Benchmark for LuCuSn (P63mc)

Lattice constant a. Calculations give 4.428 Å with DFT-PBEsol and 4.458 Å with DFT (r2SCAN). Experiment gives 4.464 Å (powder and single-crystal XRD).

Lattice constant c. Calculations give 7.114 Å with DFT (r2SCAN) and 7.013 Å with DFT-PBEsol. Experiment gives 7.09 Å (powder and single-crystal XRD).